Computed values

compound  space group  system  theory  remark  result  experimental value
spinel ZnFe2O4  Fd-3m  -  r2SCAN+U, Reuss's bound at 300 K  -  bulk modulus B<sub>0</sub> 178 GPa  bulk modulus 174 GPa (powder, synchrotron X-ray diffraction in He or Ne)
rhombohedral TiF<sub>3</sub>  -  -  r2SCANh  -  local spin moment on Ti 0.72 μB  -
Bi<sub>2</sub>Ga<sub>4</sub>O<sub>9</sub>  Pbam  -  r2SCAN+D4  -  bulk modulus B<sub>0</sub> 107 GPa  bulk modulus 102 GPa (synchrotron powder XRD in diamond anvil cell)
chalcopyrite ZnSnP<sub>2</sub>  -  -  AM05  -  bulk modulus B<sub>0</sub> 71 GPa  bulk modulus 69.4 GPa (chalcopyrite, 298 K)
SmAlO3  Pnma  -  r2SCAN0  -  cell parameter a 5.260 angstrom; b lattice parameter 7.424 angstrom; lattice constant c 5.256 angstrom  a = 5.29, b = 7.474, c = 5.291 Å (diffraction, on the paper's own axes)
Cs5P5Se12  P-4  on the r2SCAN+rVV10 structure  DD-r2SCANH with r2SCAN's spin-orbit coupling  -  computed energy band gap 2.8 eV  optical gap 2.17 eV (approximate, absorption edge)
AlB2-type HfB<sub>2</sub>  -  -  vdW-DF2  -  cell parameter a 3.161 angstrom; lattice constant c 3.583 angstrom  a = 3.14, c = 3.47 Å (C32)
CaCu5-type LaNi<sub>5</sub>  -  -  rVV10  -  local spin moment on Ni 0.37 μB  -
rock-salt NaF  Fm-3m  -  r2SCAN, at 300 K with vibrations  -  mean atomic volume 13 Å^3/atom  volume 12.44 Å³/atom (303 K, diffraction)
orthorhombic GeS  -  -  r2SCAN0  -  computed energy band gap 2.5 eV  band gap 1.6 eV
ilmenite CoTiO<sub>3</sub>  -  -  r2SCAN+D3  -  cell parameter a 5.039 angstrom; lattice constant c 13.774 angstrom  a = 5.066, c = 13.918 Å (ilmenite type, 298 K, X-ray diffraction)
AuI  P42/ncm  -  r2SCANh  -  computed energy band gap 2.8 eV  -
BGO (Bi<sub>4</sub>Ge<sub>3</sub>O<sub>12</sub>)  -  -  HSE06, corrected for spin-orbit coupling  -  computed lowest direct bandgap 4.60 eV  band gap 4.1 eV (eulytite, 298 K, approximate)
AlB2-type ZrB<sub>2</sub>  -  -  PBE+D3  -  shear modulus of a randomly oriented polycrystal 246 GPa; aggregate Young's modulus 556 GPa; ν (polycrystalline) 0.131; second-order elastic constant C<sub>11</sub> 591 GPa; second-order elastic constant C<sub>12</sub> 55.0 GPa; second-order elastic constant C<sub>13</sub> 129 GPa  shear modulus 231.7 GPa (single crystal, 300 K, rectangular parallelepiped resonance), Young's modulus 500 GPa (ceramic, 298 K), Poisson's ratio 0.11 (polycrystal), C11 567.8 GPa (single crystal, 300 K), C12 56.9 GPa (single crystal, 300 K), C13 121 GPa (hexagonal)
AlO(OH)  Pmn21  -  r2SCAN0  -  computed energy band gap 9.4 eV  -
MgAl<sub>2</sub>O<sub>4</sub> spinel  -  -  HSE06+D3  the highest of several  Γ-point LO phonon wavenumber 879 cm-1  -
zircon-type YAsO<sub>4</sub>  I4<sub>1</sub>/amd  -  r2SCAN0  -  computed lowest direct bandgap 7.56 eV  -
SrBi<sub>2</sub>Nb<sub>2</sub>O<sub>9</sub>  Cmc2<sub>1</sub>  -  r2SCAN+D3  -  cell parameter a 24.786 angstrom; b lattice parameter 5.549 angstrom; lattice constant c 5.555 angstrom  a = 25, b = 5.506, c = 5.506 Å (diffraction, on the paper's own axes)
Ba<sub>4</sub>Ga<sub>4</sub>SnSe<sub>12</sub>  P-42<sub>1</sub>c  -  MS2  -  cell parameter a 13.767 angstrom; lattice constant c 6.508 angstrom  a = 13.607, c = 6.51 Å (tetragonal)
TlCl  Pm-3m  lattice parameters and atomic positions from r2SCAN+rVV10  PBE0  -  computed lowest direct bandgap 3.37 eV  smallest direct gap 3.41 eV (CsCl structure, 4.2 K, X6+ to X6-)
La<sub>4</sub>FeSb<sub>2</sub>S<sub>10</sub>  Pbcm  -  revPBE+D3  -  cell parameter a 14.892 angstrom; b lattice parameter 7.494 angstrom; lattice constant c 12.978 angstrom  a = 15.066, b = 7.59, c = 13.341 Å (293 K, diffraction, on the paper's own axes)
orthorhombic WTe<sub>2</sub>  -  -  r2SCAN+D3  without LO-TO splitting  top zone-centre optical mode 240 cm-1  -
PrAlO3  R-3c  -  r2SCAN+D3  -  ion-clamped dielectric constant 4.30  -
A15 V<sub>3</sub>Sn  -  -  B3LYP  -  computed energy band gap 0.5 eV  band gap 0 eV (a metal, no gap)